{"compound": "Ca5Hg3", "space_group": "I4/mcm", "method": "r2SCAN+rVV10", "compression modulus [GPa]": 33}
{"compound": "Li4Cu3Mn3Sn2O16", "space_group": "Cm", "method": "r2SCAN", "compression modulus [GPa]": 155}
{"compound": "LiCuO2", "space_group": "C2/m", "method": "r2SCAN", "compression modulus [GPa]": 92}
{"compound": "TaRuB", "space_group": "Pmma", "method": "r2SCAN", "compression modulus [GPa]": 308}
{"compound": "La16Cu15ZnSb32", "space_group": "I-42m", "method": "r2SCAN", "compression modulus [GPa]": 70}
{"compound": "RbNa3Tl", "space_group": "Cmmm", "method": "r2SCAN+rVV10", "compression modulus [GPa]": 8}
{"compound": "Rh3Ga", "space_group": "I4/mmm", "method": "r2SCAN", "compression modulus [GPa]": 241}
{"compound": "Ta2O5", "space_group": "Pmmn", "method": "r2SCAN", "compression modulus [GPa]": 215}
{"compound": "CsCuTeS3", "space_group": "P2_13", "method": "r2SCAN+rVV10", "compression modulus [GPa]": 16}
{"compound": "In7GaTe4Se16", "space_group": "I-4", "method": "r2SCAN+rVV10", "compression modulus [GPa]": 26}
{"compound": "MnBe2", "space_group": "P6_3/mmc", "method": "r2SCAN", "compression modulus [GPa]": 104}
{"compound": "ordered MnSn0.0625Si0.9375O3", "space_group": "P1", "method": "r2SCAN+U", "compression modulus [GPa]": 93}
{"compound": "CoPd2Pt2", "space_group": "I4/mmm", "method": "r2SCAN", "compression modulus [GPa]": 216}
{"compound": "PrNi5Sn", "space_group": "P6_3/mmc", "method": "r2SCAN", "compression modulus [GPa]": 144}
{"compound": "CrIn31Sn16Se16", "space_group": "P2", "method": "r2SCAN+rVV10", "compression modulus [GPa]": 41}
{"compound": "W15MnB16", "space_group": "C2", "method": "r2SCAN", "compression modulus [GPa]": 346}
{"compound": "gamma-Ca3(PO4)2", "method": "r2SCAN", "compression modulus [GPa]": 113, "measured": "bulk modulus 100.2 GPa (powder, 300 K, synchrotron XRD in diamond-anvil cell to 40 GPa)"}
{"compound": "K3Mn2O8", "space_group": "R-3m", "method": "r2SCAN", "compression modulus [GPa]": 33}
{"compound": "A15 Zr3Au", "space_group": "Pm-3n", "method": "r2SCAN", "compression modulus [GPa]": 124}
{"compound": "TiPd2Al3", "space_group": "P4/mmm", "method": "r2SCAN", "compression modulus [GPa]": 149}
{"compound": "BaLa2Ru", "space_group": "Pmmn", "method": "PBEsol", "compression modulus [GPa]": 23}
{"compound": "K4NiO4", "space_group": "P4_2/nmc", "method": "r2SCAN", "compression modulus [GPa]": 43}
{"compound": "LaOTeSe2", "space_group": "P4/nmm", "method": "r2SCAN+rVV10", "compression modulus [GPa]": 68}
{"compound": "RbPbBr3", "space_group": "Cmcm", "method": "r2SCAN+rVV10", "compression modulus [GPa]": 21}